Computed values

When Co$_6$Rh$_3$IrRu$_4$ in No. 6 is calculated with DFT-r2SCAN, the enthalpy of formation is 0.08 eV per atom.

When RhCoTiSi in No. 65 (at 10 GPa) is calculated with vdW-DF-cx, the DOS within ~0.4 eV of E$_F$ is 0.641 states/eV per atom.

We ran DFT (LDA) on AlMnGe in No. 59 (magnetic moments in a 90° spiral) (remark: doubtful) and found that its average volume per atom is 14.1 Å3/atom. When AlMnGe (P4/nmm) is measured, the volume is 15.15 Å³/atom (diffraction).

We ran DFT-r2SCAN on PtCuF$_6$ in No. 2 and found that its net spin moment is 0.12 μB per atom.

We ran DFT-HSE06 on Cu2ZnGeTe4 in I-4 (at 4.5 GPa) and found that its calculated E$_g$ (direct) is 0.919 eV.

When Sc$_2$CF$_2$ in No. 166 (+0.75% [11$\bar{2}$0]/[0001] shear strain) is calculated with rev-vdW-DF2, the strain-induced change in total energy is 0.027 meV atom⁻¹ and the shear stress τ is 0.080 GPa.

When Al$_3$GeN in No. 221 (at 12 GPa) is calculated with r2SCAN+SOC, the DOS within ~0.2 eV of E$_F$ is 0.273 states/eV per atom.

We ran PET-MAD-S 1.6 (machine-learned potential) on W$_2$ZrC$_2$ in No. 71 and found that its Voigt–Reuss–Hill shear modulus is 114.0 GPa, its Young's modulus (Voigt–Reuss–Hill average) is 294.3 GPa, its Poisson's ratio ν$_H$ in the Hill approximation is 0.291, its polycrystalline P-wave velocity is 5.571 km s⁻¹, its speed of sound (shear waves, polycrystal) is 3.025 km s⁻¹ and its elastic Debye temperature θ$_D$ is 428.8 K.

We ran DFT-PBEsol on Ir$_6$CrMo in No. 123 (-4.5% axial strain in the [100] direction) and found that its c lattice constant is 3.886 angstrom, its density ρ is 19.92 g/cm3, its ⟨d$_{NN}$⟩ is 2.572 angstrom, its minimum first-shell coordination distance d$_{min}$ of Mo is 2.579 angstrom, its d$_{max}$ from Mo to its first coordination shell is 2.707 angstrom and its ⟨ε$_⊥$⟩ is 1.009 %.

When Ca4TeSF4 in Cmmm (+2.4% uniaxial strain along [010], other dimensions held) is calculated with DFT-PBEsol, the optical transition energy (median) is 5.580 eV, the strain-induced change in total energy is 3.103 meV atom⁻¹ and the stress along the uniaxial loading direction (positive for tension) is 2.663 GPa.

When C10H16O5 in P1 (at 1 GPa) is calculated with rVV10, the change in cell volume is -5.777 %.

We ran DFT-PBEsol on BiSrO$_3$ in No. 14 (ε$_{biax}$ = +1.5% in the (010) plane) (remark: doubtful) and found that its hole effective mass (harmonic mean over directions) is 0.977 mₑ.

We ran PET-OMAD-S+D3(BJ) (machine-learned potential) on ordered Cu$_2$Hf$_{0.5}$Zr$_{0.5}$Se$_3$ in No. 6 (+0.8% axial strain in the [010] direction) and found that its strain-induced change in total energy is 0.401 meV atom⁻¹ and its stress along the uniaxial loading direction (positive for tension) is 0.844 GPa.

When Sc$_3$LaAs$_4$Se$_4$ in No. 6 (ε$_{biax}$ = +2.25% in the (010) plane) is calculated with evGW0@r2SCAN, the calculated energy band gap is 0.42 eV.

We ran DFT-PBEsol on Ga$_3$Cu$_{12}$Ge in No. 42 (ε$_{biax}$ = -0.5% in the (100) plane) and found that its DOS within ~0.4 eV of E$_F$ is 0.298 states/eV per atom, its strain-induced change in total energy is 0.660 meV atom⁻¹ and its average in-plane normal stress (+ tensile, − compressive) is -1.441 GPa.

We ran DFT-r2SCAN on GaMnCo$_2$ in No. 123 (P4/mmm configuration 1 prior to optimization) (remark: doubtful) and found that its spin polarization P close to the Fermi level is 1.57 %.